Calculated properties

[optB88-vdW] As1 In1: volume = 29.5 Å3/atom [lab value: volume = 27.79 Å³/atom (diffraction)]
[PBEsol] As1 Br2 Ge1 K1 (P-6m2, #187), at a pressure of 1.5 GPa: volume = 29.7 Å3/atom
[PBEsol] Cd1 Ge1 Mn1 O4 (Imma, #74), (001) plane strained biaxially by +1.2%: volume = 12.1 Å3/atom
[MACE-MPA-0 (machine-learned potential)] Hf1 Si1 (Cmmm, #65): volume = 17.9 Å3/atom [lab value: Hf1 Si1 (Pnma): volume = 16.97 Å³/atom (diffraction)]
[PET-OMAD-S (machine-learned potential)] Ba1 Bi2 Hg1 Sr1 (P3m1, #156): volume = 36.1 Å3/atom
[PBEsol] Ca8Sb4OH2 (I4/mmm): volume = 23.5 Å3/atom
[PET-MAD-S 1.6 (machine-learned potential)] Al1 Zr1 (P-6m2, #187): volume = 19.2 Å3/atom
[PBEsol] Co5 Ge6 Ir1 Zr1 (Cmm2, #35): volume = 13.2 Å3/atom
[SevenNet-l3i5+D3(BJ) (machine-learned potential)] Mo1 S2 Se2 W1 (Pm, #6), +1.5% uniaxial strain parallel to [100]: volume = 18.4 Å3/atom
[SevenNet-l3i5 (machine-learned potential)] O9 Pb3 Sn1 Ti2 (P4/mmm, #123): volume = 13.0 Å3/atom
[PBEsol] Cd5S2Se2Te (R3m): volume = 27.9 Å3/atom
[PBE] beta-Co: volume = 10.9 Å3/atom [lab value: volume = 11.13 Å³/atom (291 K, diffraction)]
[r2SCAN+D3(BJ)] Mo1 S4 Sn1 (P-6m2, #187): volume = 20.1 Å3/atom
[PBE] Mo1 Nb3 W4 (Cmm2, #35): volume = 16.8 Å3/atom
[LDA] zinc-blende GaN (F-43m), at 4.5 GPa: volume = 10.8 Å3/atom [lab value: GaN (P63mc) at ambient pressure: volume = 11.52 Å³/atom (diffraction)]
[CHGNet 0.3.0+D3(BJ) (machine-learned potential)] Al1 As1: volume = 22.5 Å3/atom [lab value: volume = 22.67 Å³/atom (diffraction)]
[GFN1-xTB (tight binding)] Al3Ga3P2As4 (Cm): volume = 22.4 Å3/atom
[PBE] Al2 Mo1 (I41/amd, #141), at a pressure of 6 GPa: volume = 14.7 Å3/atom
[PBEsol] C5 Nb1 Ta2 W2 (C2/m, #12), -1.5% uniaxial strain parallel to [001]: volume = 10.6 Å3/atom
[r2SCAN+D3(BJ)-ATM] Ga1 In1 S2 (P-6m2, #187): volume = 24.1 Å3/atom
[PBEsol] C1 N1 Ta1 Ti1 (P4/mmm, #123): volume = 10.2 Å3/atom
[SevenNet-l3i5 (machine-learned potential)] Cs2LiGaBr6 (P4/mmm): volume = 33.9 Å3/atom
[PBE+U] GdRuSn4 (I4/mcm): volume = 24.6 Å3/atom
[PBE] Pb8 S2 Se3 Te3 (Pmm2, #25), -1% uniaxial strain parallel to [001]: volume = 31.7 Å3/atom